Simulation summary

Sc6BN7 [C2/m, monoclinic]
functional: SevenNet-0 (machine-learned potential)
remark: without LO-TO splitting
top zone-centre optical mode: 751 1/cm

Mg2TlGa [F-43m, cubic]
functional: PET-MAD-S 1.6 (machine-learned potential)
heat of formation: 0.1 eV/atom

CdGa2SnO6 [P-6m2, hexagonal], pressure: 9 GPa
functional: DFT-r2SCAN
lattice parameter a: 3.370 Å
lattice parameter c: 12.07 Å
mass per unit volume: 6.524 g/cm3
⟨d_NN⟩: 1.984 Å
mean distance d_avg of the 6 nearest atoms from the Ga site: 2.137 Å

zinc-blende ZnSe [F-43m], -3% biaxial strain in the (001) plane
functional: DFT-PBE
volume: 23 Å3/atom
lab value: unstrained ZnSe (F-43m): volume 22.55 Å³/atom (diffraction)

ordered In0.25Ga0.75N [Pm-3m, cubic]
functional: GFN1-xTB (tight binding)
Voigt–Reuss–Hill shear modulus: 66.31 GPa
E_VRH: 167.0 GPa
elastic stiffness constant C11: 232.2 GPa
elastic stiffness constant C12: 57.37 GPa
elastic stiffness constant C44: 55.05 GPa
VRH Poisson's ratio: 0.259

Bi2RuFeO6 [R3], +2% biaxial strain in the (0001) plane, other dimensions held
functional: DFT-r2SCAN
remark: doubtful: the average over energy may be far from the value at the Fermi level itself, and can even change the other way
mean density of states in a window of roughly ±0.2 eV centred on E_F: 0.372 states/eV per atom

SnS2 (stannic sulfide) [Fd-3m, cubic]
functional: optB88-vdW
volume: 24 Å3/atom

NbAlB4 [Pmmm], +2.4% biaxial strain in the (100) plane, other dimensions held
functional: PET-MAD-S 1.6 (machine-learned potential)
E(ε) − E(0): 14.81 meV per atom
mean biaxial stress (tension positive): 10.64 GPa

CaF2-type nickel disilicide, ε = -2.4% along [001], all other strain components zero
functional: DFT (LDA)
remark: without LO-TO splitting
top zone-centre optical mode: 368 1/cm

face-centered cubic copper
functional: DFT-PBE
volume: 12 Å3/atom
lab value: volume 11.50 Å³/atom (diffraction)

HfTiTaN3 [P-3m1, trigonal]
functional: CHGNet 0.3.0 (machine-learned potential)
volume: 11 Å3/atom

ScInGa2O6 [R3], R3 order with 38% unlike pairs
functional: DFT-PBEsol
E_rel (reference: R3 ordering, 25% unlike pairs): 1.349 meV per atom